Simulation summary

Q: What does PET-MAD-S 1.6 (machine-learned potential) give for CuAu-ordered InGaP2 (P-4m2) (remark: without LO-TO splitting)?
A: The highest zone-center phonon frequency is 342 cm-1.
In the lab, InGaP2 (alloy, F-43m) shows a highest zone-centre phonon of 372 cm⁻¹ (infrared transmission).